Computed values

1. Zn3Ga2Se6 [R3], +2% biaxial strain in the (10-10) plane, other dimensions held: DFT-HSE06 computed smallest valence-to-conduction band gap at the same k-point 2.143 eV
2. BiAs3Se6 [P21/m], -0.75% biaxial strain in the (001) plane: GW (G0W0@r2SCAN) computed smallest valence-to-conduction band gap at the same k-point 1.224 eV
3. CaCu2O2 [I41/amd]: GLLB-SC computed smallest valence-to-conduction band gap at the same k-point 3.180 eV
4. BaSrPb2S4 [P2/m], on the lattice of BaSrPb2Se4: DFT-HSE06 computed smallest valence-to-conduction band gap at the same k-point 2.464 eV
5. CrInO4 [P-3m1], on the lattice of MoInO4: vdW-DF computed smallest valence-to-conduction band gap at the same k-point 2.773 eV
6. WO3 [Pm-3m]: MN12-SX computed smallest valence-to-conduction band gap at the same k-point 3.143 eV [observed: WO3 (P21/c): smallest direct gap 3.5 eV (direct optical gap, photoelectrochemical)]
7. MgZn2O3 [I-4m2]: HSE06@PBE computed smallest valence-to-conduction band gap at the same k-point 3.245 eV [observed: MgZn2O3 (alloy, P63mc): band gap 3.99 eV (film, optical transmission)]
8. C18H18Cl2N2O2 [P-1], -3% biaxial strain in the (010) plane, other dimensions held: HSE06+D3(BJ) computed smallest valence-to-conduction band gap at the same k-point 3.775 eV, orientationally averaged effective hole mass (harmonic average) 2.482 mₑ
9. cubic diamond (C): PBEsol+D3 computed smallest valence-to-conduction band gap at the same k-point 5.678 eV [observed: smallest direct gap 7.3 eV (diamond, 298 K)]
10. IrN2 [P21/c], +1% uniaxial strain along [010], other dimensions held: HSE12s computed smallest valence-to-conduction band gap at the same k-point 1.769 eV
11. C6H15N3O7 [P21], at 1 GPa: HSE06+D3(BJ) computed smallest valence-to-conduction band gap at the same k-point 5.493 eV
12. GaBPAs [Pmm2]: DFT-HSE06 computed smallest valence-to-conduction band gap at the same k-point 1.119 eV
13. scheelite-type BaWO4 [I41/a]: DFT-PBEsol computed smallest valence-to-conduction band gap at the same k-point 4.703 eV
14. C12H10O2 [P21/c]: r2SCAN+D4 computed smallest valence-to-conduction band gap at the same k-point 2.561 eV
15. SiGe [P4122]: DFT-HSE06 computed smallest valence-to-conduction band gap at the same k-point 0.987 eV
16. Pb4CdSeTe4 [I4/mmm]: DFT-r2SCAN computed smallest valence-to-conduction band gap at the same k-point 1.198 eV
17. C6H7NSe3 [P21/m]: rVV10 computed smallest valence-to-conduction band gap at the same k-point 0.610 eV
18. stannite Cu2CdSiTe4: DFT-r2SCAN computed smallest valence-to-conduction band gap at the same k-point 0.741 eV
19. Cd2SeS [Pmc21]: evGW0@r2SCAN computed smallest valence-to-conduction band gap at the same k-point 1.905 eV, median of the optical transition energies 6.329 eV
20. GaVS4 [Pnc2]: DFT-HSE06 (remark: doubtful: this method may have relaxed the cell to another structure than the given one) computed smallest valence-to-conduction band gap at the same k-point 0.744 eV
21. C10H8BrN3O2 [P21/m], -2% biaxial strain in the (001) plane: rVV10 computed smallest valence-to-conduction band gap at the same k-point 2.132 eV
22. AgGa2S3Br [Cm]: DFT-PBEsol computed smallest valence-to-conduction band gap at the same k-point 1.114 eV
23. Ca2Sc2O5 [Pbam], at 6 GPa: DFT-HSE06 computed smallest valence-to-conduction band gap at the same k-point 5.094 eV
24. rock salt BaO, +4.5% shear strain between [001] and [110]: sX-LDA computed smallest valence-to-conduction band gap at the same k-point 2.832 eV, E(ε) − E(0) 4.709 meV atom⁻¹, σ_shear 1.689 GPa [observed: unstrained BaO (NaCl type, Fm-3m): smallest direct gap 3.98 eV (single crystal, 2 K, direct gap at X point)]